NaCdCrF5 in Pmmm / r2SCAN+U / site magnetic moment (max.) 2.92 μB / magnetisation μ_0M 0.00 T / FM stabilisation energy against the most favourable competing order -29 meV per magnetic atom
rhombohedral double perovskite lanthanum nickel manganite / r2SCAN+rVV10 / site magnetic moment (max.) 2.62 μB / magnetisation μ_0M 0.51 T / FM stabilisation energy against the most favourable competing order 28 meV per magnetic atom; vs experiment: La2NiMnO6 (double perovskite): ordered moment = 3 μB (ceramic, for Mn, neutron diffraction); La2NiMnO6 (double perovskite, P21/c): saturation moment per atom = 0.496 μB (ceramic, low temperature)
Na2CoFe2O5 in P2_1 / DFT (r2SCAN) / site magnetic moment (max.) 3.52 μB / magnetisation μ_0M 0.00 T / FM stabilisation energy against the most favourable competing order -275 meV per magnetic atom
MoP2O7 in P-1 / r2SCAN+U / site magnetic moment (max.) 1.13 μB / magnetisation μ_0M 0.00 T / FM stabilisation energy against the most favourable competing order -1 meV per magnetic atom
KV2F6 in P4/mmm / r2SCAN+U / site magnetic moment (max.) 1.86 μB / magnetisation μ_0M 0.00 T / FM stabilisation energy against the most favourable competing order -9 meV per magnetic atom
TiFeCo4Si2 in I4_1/amd / DFT (r2SCAN) / site magnetic moment (max.) 3.10 μB / magnetisation μ_0M 1.03 T / spin polarization ratio at the Fermi energy (absolute value) 100 %
Na5EuO4 in P-42m / DFT (r2SCAN) (remark: the magnetic order is undecided) / site magnetic moment (max.) 5.97 μB / magnetisation μ_0M 0.45 T / FM stabilisation energy against the most favourable competing order 0.0 meV per magnetic atom
NdCrS3 in Pnma / DFT (r2SCAN) (remark: 4f moments left out) / site magnetic moment (max.) 2.71 μB / magnetisation μ_0M 0.00 T / FM stabilisation energy against the most favourable competing order -17 meV per magnetic atom
ScCrO3 (scandium chromite) in R3c / r2SCAN+rVV10 / site magnetic moment (max.) 2.33 μB / magnetisation μ_0M 0.00 T / FM stabilisation energy against the most favourable competing order -13 meV per magnetic atom; vs experiment: ScCrO3 (Pnma): ordered moment = 2.7 μB (for Cr, 1.5 K, neutron powder diffraction)
CsCr2F6 in Imma / PBE+U / site magnetic moment (max.) 3.10 μB / magnetisation μ_0M 0.53 T / FM stabilisation energy against the most favourable competing order 4 meV per magnetic atom
MnCrO2(OH)2 in Cc / PBE+U / site magnetic moment (max.) 3.39 μB / magnetisation μ_0M 0.17 T / FM stabilisation energy against the most favourable competing order -5 meV per magnetic atom
FeCrO3 in R-3 / r2SCAN+U / site magnetic moment (max.) 3.90 μB / magnetisation μ_0M 0.47 T / FM stabilisation energy against the most favourable competing order -143.4 meV per magnetic atom
Ba3FeOsO7 in Cm / r2SCAN+U (remark: the magnetic order is undecided) / site magnetic moment (max.) 3.58 μB / magnetisation μ_0M 0.11 T / FM stabilisation energy against the most favourable competing order -136 meV per magnetic atom
LiCuO2 in Fd-3m / DFT (r2SCAN) / site magnetic moment (max.) 1.01 μB / magnetisation μ_0M 0.68 T
Cr2MoO6 in P4_2/mnm / r2SCAN+rVV10 / site magnetic moment (max.) 2.29 μB / magnetisation μ_0M 0.00 T / FM stabilisation energy against the most favourable competing order -32 meV per magnetic atom
Ba2IrO4 in I4/mmm / HSE06+D3 / site magnetic moment (max.) 0.47 μB / magnetisation μ_0M 0.00 T / FM stabilisation energy against the most favourable competing order -4 meV per magnetic atom; vs experiment: ordered moment = 0.34 μB (for Ir, muon spin rotation)